Calculated properties

Q: What does HSEsol give for Cs10AsPS8Cl4 (Imm2)?
A: The net spin moment is 0.00 Bohr magnetons per atom.

Task: estimate the hybrid DFT (HSE06) result for Sn2Se5 (P1).
Answer: calculated band gap Eg 0.00 eV

Task: estimate the DFT (r2SCAN) result for Y2AlSi2 (Immm).
Answer: mean atomic volume 20.4 Å³ per atom
Experiment gives it a volume of 20.17 Å³/atom (diffraction).

Task: estimate the DFT (r2SCAN) result for AlCu₂BSe₄ (I4̄, #82).
Answer: net spin moment 0.00 Bohr magnetons per atom

Task: estimate the DFT (r2SCAN) result for chalcopyrite MgGeP₂ (face: (0 0 1)).
Answer: surface energy of the most stable (001) termination 0.779 J/m²

Q: What does the study of a defect (r2SCAN+rVV10, along one configuration coordinate) give for a substitutional Ti impurity at the Cu site (Ti_Cu) in ordered CuGaTe₁.₅S₀.₅ (C2, #5)?
A: The FWHM of the defect emission band at 300 K is 0.18 eV and the Huang-Rhys factor of the defect is 5.0.

Task: estimate the DFT (r2SCAN) result for Zn₁₁Mn₃ (Cmmm, #65).
Answer: heat of formation -0.09 eV atom⁻¹

Q: What does hybrid DFT (HSE06) give for Pb₆SiO₈ (F4̄3m, #216)?
A: The calculated band gap Eg is 3.01 eV.

Task: estimate the DFT (r2SCAN) result for a (103)-oriented surface of Al₂NiCo (P4/mmm, #123).
Answer: E_vac − EF 4.53 eV

Q: What does the study of a defect (r2SCAN, against HSE06's band edges) give for interstitial Be in Ca2Bi2O5 (P-1)?
A: The E_f(defect) at EF = (EV + EC)/2 for the most favorable chemical potentials is 0.61 eV.

Q: What does r2SCAN+rVV10 give for ScSb (Pm-3m)?
A: The mean atomic volume is 23.4 Å³ per atom.
Measurements on ScSb (Fm-3m) find a volume of 24.87 Å³/atom (diffraction).

Task: estimate the DFT (r2SCAN) result for Mn₂SiO₄ (Pnma, #62).
Answer: maximum magnetic moment on an individual atom 4.21 μ_B, μ_0M_s 0.00 T and energy advantage of parallel spin alignment over the best alternative arrangement -38 meV per magnetic atom
Experimentally, Mn2SiO4 (Pnma) has an ordered moment of 5 μB (orthorhombic, for Mn, 4.2 K).

Task: estimate the r2SCAN+rVV10 result for a (110)-oriented surface of HfLi₂O₃ (C2/c, #15) (remark: from the mean of two faces 1.1 eV apart).
Answer: electron affinity χ from a semilocal functional 1.23 eV and VBM depth below vacuum (semi-local functional) 6.12 eV

Q: What does DFT (r2SCAN) give for Sn₂Rh₂Hf (Pmmn, #59)?
A: The density is 10.65 g/cm³, the energy relative to the most stable decomposition products is 21 meV atom⁻¹, the cohesive energy Ec is 5.45 eV atom⁻¹ and the density of states at the Fermi energy is 0.41 per eV per atom.

Q: What does G0W0 with spin-orbit coupling give for CdGe2I6 (P-31m)?
A: The calculated band gap Eg is 2.87 eV.

Task: estimate the DFT (r2SCAN) result for a neutral Zn-site vacancy (V_Zn) in LiNbO3-type SnZnO₃ (R3c, #161) (in the zinc-rich limit).
Answer: E_f 6.44 eV

Task: estimate the the study of doping limits (r2SCAN+rVV10, against HSE06's band edges) result for Sc₂SeS₂ (Immm, #71).
Answer: n-type pinning energy below the CBM -0.45 eV and lowest Fermi level attainable by p-type doping, referenced to the VBM 0.55 eV

Q: What does HSE06+D3 give for SnHgAg₂TeSe₃ (Cm, #8)?
A: The heat of formation is -0.24 eV atom⁻¹.

Task: estimate the DFT (r2SCAN) result for Mg₂SrP₂ (P3̄m1, #164).
Answer: optical dielectric constant calculated with r2SCAN 6.82

Task: estimate the r2SCANh result for In₂₆BiN₂₇ (F4̄3m, #216).
Answer: calculated band gap Eg 0.24 eV

Task: estimate the r2SCAN+rVV10 result for a neutral Sc vacancy in Sc3SbTe2 (Immm).
Answer: vacancy-induced change in total magnetic moment 0.00 μ_B

Q: What does DFT (r2SCAN) give for a (101̄1)-oriented surface of Ni₄FeGd (P6̄m2, #187)?
A: The surface energy per unit area is 1.99 J/m².

Task: estimate the hybrid DFT (HSE06) result for SnZnCu₂Se₂S₂ (Fmm2, #42).
Answer: calculated band gap Eg 0.83 eV

Task: estimate the DFT (r2SCAN) result for WV₃ (Cmmm, #65).
Answer: mean atomic volume 13.9 Å³ per atom

Task: estimate the DFT (r2SCAN) result for Mg2AgAl (Cmcm).
Answer: density 4.05 g/cm³, energy relative to the most stable decomposition products 15 meV atom⁻¹, cohesive energy Ec 2.59 eV atom⁻¹ and density of states at the Fermi energy 0.27 per eV per atom

Q: What does DFT (r2SCAN) give for Zn₄Pt₂Th (P4₂/mnm, #136)?
A: The K0 is 129 GPa.

Task: estimate the DFT (r2SCAN) result for MgGeO3 (Pbca).
Answer: heat of formation -2.35 eV atom⁻¹
When MgGeO3 (phase not stated) is measured, the formation enthalpy is -1208.3 kJ/mol (298 K).

Q: What does r2SCAN, against HSE06's band edges give for Cr on Ge's site in Cu2GeO3 (Cc)?
A: The donor level below the CBM is 1.20 eV, the energy separation between the deepest defect level and the nearest band edge is 0.35 eV, the defect-related photoluminescence (PL) peak energy is 0.63 eV and the classical barrier for nonradiative carrier capture is 0.47 eV.

Task: estimate the DFT (r2SCAN) result for NiHgO₂ (R3̄m, #166).
Answer: K0 131 GPa

Task: estimate the r2SCAN, at 0 K, by one route result for BiMg2O4 (Fd-3m).
Answer: spontaneous polarization 0 μC/cm2

Q: What does HSE06+D3 give for Sn8(SCN)7(SeCN)F8 (Cm)?
A: The mean atomic volume is 19.4 Å³ per atom.

Task: estimate the DFT (r2SCAN) result for Zr₃₁GaN₃₂ (Pm3̄m, #221).
Answer: K0 260 GPa